Calculated properties

Pd3IrPt2Ge3 in Pm, no. 6, under biaxial strain of +1.5% in the (010) plane / PET-OMat-S (machine-learned potential) / volume: 15.7 Å³/atom
Li4CuCoO4 in P2/m, no. 10, under biaxial strain of +1% in the (001) plane / PBE / volume: 9.7 Å³/atom
SnSi2GeO8 in P-1, no. 2 / PBEsol / volume: 9.2 Å³/atom
AlB7N8 in Cmm2, no. 35 / PET-MAD-S 1.6+D3(BJ) (machine-learned potential) / volume: 9.6 Å³/atom
CoAgSi2 in Pmn21, no. 31 / PBEsol / volume: 14.5 Å³/atom
elemental selenium (Se) in P3121, no. 152, under biaxial strain of -1.5% in the (0001) plane / PBE+D3 / volume: 25.0 Å³/atom [experiment: unstrained Se (P3121): volume 27.26 Å³/atom (diffraction)]
Pb2HfTiO6 in P4/mmm, no. 123, at 3 GPa / PBEsol / volume: 12.9 Å³/atom
Co4GeSi3 in R3, no. 146, under biaxial strain of -1.5% in the (0001) plane / PBE / volume: 11.1 Å³/atom
mercury monochloride (HgCl) in I4/mmm, no. 139 / PBEsol+D3(BJ) / volume: 25.2 Å³/atom [experiment: volume 27.35 Å³/atom (diffraction)]
Ta3VO10 in Pm, no. 6, under biaxial strain of +1.5% in the (100) plane / PBEsol / volume: 13.6 Å³/atom
Li2CdSiTe4 in I-4, no. 82 / PBE / volume: 31.7 Å³/atom
MnTiO3 in R3c, +1.5% biaxial strain in the (0001) plane / rigid-ion Morse (force field) / volume: 11.0 Å³/atom [experiment: unstrained MnTiO3 (R-3): volume 10.89 Å³/atom (diffraction)]